Within DFT-PBEsol, SnSi5C6 [P3m1] (+3% uniaxial strain along [0001]) is found to have a unit-cell parameter a of 3.150 Å, a unit-cell parameter c of 16.05 Å, a density of 3.989 g/cm³, an average nearest-neighbor distance ⟨dNN⟩ of 1.930 Å, a min. Si–1NN distance of 1.875 Å and a largest Si–ligand distance in the first coordination shell of 1.934 Å.

Zn3N2O8 [P2_1/c] was studied in DFT-PBEsol, where its average of the 4 shortest interatomic distances from the N site equals 1.382 Å.

Within PET-OMat-S (machine-learned potential), HfNb3O8 [C2/m] is found to have an atomic volume of 12.5 A^3/atom.

HfTa2NbO8 [Imm2] (+0.8% biaxial strain in the (100) plane) was studied in DFT-r2SCAN, where its unit-cell parameter a equals 6.773 Å, its lattice constant b equals 6.994 Å, its unit-cell parameter c equals 6.137 Å, its density equals 8.696 g/cm³, its average nearest-neighbor distance ⟨dNN⟩ equals 2.021 Å and its min. Nb–1NN distance equals 2.016 Å.

Within DFT-PBEsol, VTiCN [R3m] is found to have an atomic volume of 9.1 A^3/atom.

Within vdW-DF2, VOCl [Pmmn] (-2.4% biaxial strain in the (001) plane) is found to have an atomic volume of 17.1 A^3/atom. Measurements on unstrained VOCl (Pmmn) find a volume of 16.44 Å³/atom (diffraction).

ordered MoSe1.5Te0.5 [P-3m1] was studied in PET-OMat-S+D3(BJ) (machine-learned potential), where its enthalpy of formation equals -0.56 eV per atom.

Within DFT-PBE, ordered Hf0.5Zr0.5O2 [Pmmn] (+1% uniaxial strain along [010]) is found to have a strain energy of 0.702 meV atom⁻¹ and a uniaxial stress (+ tensile, − compressive) of 2.082 GPa.

Cd2SbNbAs4 [Pmm2] was studied in optB86b-vdW, where its atomic volume equals 28.5 A^3/atom.

Au2AgSn [P-6m2] (+0.8% biaxial strain in the (0001) plane) was studied in DFT-r2SCAN, where its electronic density of states near the Fermi level (within about 0.2 eV) equals 0.501 states/eV per atom, its mean Fermi speed equals 7.697 10⁵ m/s, its strain energy equals 0.782 meV atom⁻¹ and its average in-plane stress (σxx + σyy)/2 (tensile > 0) equals 0.725 GPa.

Within DFT-PBE, Li3ZnSn [R3m] (+1.2% uniaxial strain along [0001]) is found to have an atomic volume of 17.2 A^3/atom.

A sheet of InSbSeTe2 was studied in optB86b-vdW (remark: doubtful), where its CBM depth below vacuum equals 4.52 eV.

MgGeN2 [P3m1] was studied in GW (G0W0@PBE), where its computed band-gap energy equals 1.30 eV. In experiments on MgGeN2 (Pna21), the band gap is 4.28 eV (film, optical transmittance).

LuBiSc2O6 [P4/mmm] was studied in DFT (LDA) (remark: without LO-TO splitting), where its highest Γ-point phonon frequency equals 823 cm^-1.

Within DFT (LDA), gamma′-Ni3Al [Pm-3m] (at 16 GPa) (remark: doubtful: the smearing may have much effect on the result) is found to have a net spin moment of 0.00 Bohr magnetons per atom. Experimentally, Ni3Al (Pm-3m) at ambient pressure has a net moment of 0.0563 μB/atom (at a low temperature).

ZnPbO2 [P4mm] (at 3 GPa) was studied in mBJ, where its computed band-gap energy equals 2.34 eV.

L12 HfRh3 was studied in DFT (LDA), where its enthalpy of formation equals -0.77 eV per atom.

Within DFT-PBEsol, CuInPCl [I2_12_12_1] (+1% biaxial strain in the (001) plane) is found to have a strain energy of 0.829 meV atom⁻¹.

ordered ZnSe0.5Te0.5 [P-4m2] was studied in DFT-PBEsol, where its elastic modulus C33 equals 76.65 GPa, its elastic modulus C44 equals 34.42 GPa, its Poisson's ratio from the Hill-averaged bulk and shear moduli equals 0.303, its aggregate compressional wave velocity VP equals 4.040 km s⁻¹, its transverse elastic wave velocity in the polycrystal equals 2.147 km s⁻¹ and its θD from the mean sound velocity equals 243.8 K.

Within DFT-r2SCAN, LiLaV2O7 [I-4m2] is found to have a unit-cell parameter a of 3.670 Å, a unit-cell parameter c of 19.16 Å, a density of 4.630 g/cm³, an average nearest-neighbor distance ⟨dNN⟩ of 1.906 Å, a min. La–1NN distance of 2.595 Å and a largest La–ligand distance in the first coordination shell of 2.673 Å.

Within PET-MAD-S 1.6 (machine-learned potential), Sr2YTaF12 [C222] (remark: without LO-TO splitting) is found to have a highest Γ-point phonon frequency of 635 cm^-1.

ordered CuCl0.5Br0.5 [P3m1] (+0.8% biaxial strain in the (0001) plane) was studied in DFT-PBE, where its unit-cell parameter a equals 3.975 Å, its unit-cell parameter c equals 19.38 Å, its density equals 4.555 g/cm³, its average nearest-neighbor distance ⟨dNN⟩ equals 2.399 Å, its min. Cu–1NN distance equals 2.340 Å and its largest Cu–ligand distance in the first coordination shell equals 2.500 Å.

Within DFT-PBE, Sr2N [R-3m] is found to have an atomic volume of 29.8 A^3/atom.

MnFeGaAs [P2_1] was studied in DFT-r2SCAN, where its net spin moment equals 1.04 Bohr magnetons per atom.

AgMg2GaSe4 [Pmn2_1] (+1.2% biaxial strain in the (010) plane) was studied in optB86b-vdW, where its CBM effective mass equals 0.14 m_e.

Within DFT-r2SCAN, CaB6 [Pm-3m] (-2.25% uniaxial strain along [001], other dimensions held) is found to have an average nearest-neighbor distance ⟨dNN⟩ of 1.849 Å, a min. B–1NN distance of 1.626 Å and a largest B–ligand distance in the first coordination shell of 1.747 Å.

WMo2VS8 [Pmm2] (-2.25% biaxial strain in the (100) plane) was studied in PBE+D3(BJ), where its largest S–ligand distance in the first coordination shell equals 2.402 Å and its out-of-plane strain ε⊥ for the (100) orientation equals 0.704 %.

TaWMo2 [P2/m] (-2% biaxial strain in the (001) plane) was studied in SCAN, where its electronic density of states near the Fermi level (within about 0.2 eV) equals 0.405 states/eV per atom and its mean Fermi speed equals 7.761 10⁵ m/s.

Hf2ZrBC2 [P3m1] (+2% uniaxial strain along [0001]) was studied in SCAN, where its computed band-gap energy equals 0.00 eV.

Within SevenNet-l3i5 (machine-learned potential), β-ThNi2P2 is found to have an elastic modulus C44 of 66.89 GPa, a Poisson's ratio from the Hill-averaged bulk and shear moduli of 0.350, an aggregate compressional wave velocity VP of 5.257 km s⁻¹, a transverse elastic wave velocity in the polycrystal of 2.524 km s⁻¹ and a θD from the mean sound velocity of 341.1 K.

Within r²SCAN+D3(BJ), AlB3N3P [Pmm2] is found to have a unit-cell parameter a of 2.789 Å, a lattice constant b of 6.544 Å, a unit-cell parameter c of 5.007 Å, a density of 2.406 g/cm³ and an average nearest-neighbor distance ⟨dNN⟩ of 1.541 Å.

ordered W0.5Mo0.5N [C2/m] (+1% uniaxial strain along [010]) was studied in DFT-PBE, where its atomic volume equals 10.2 A^3/atom.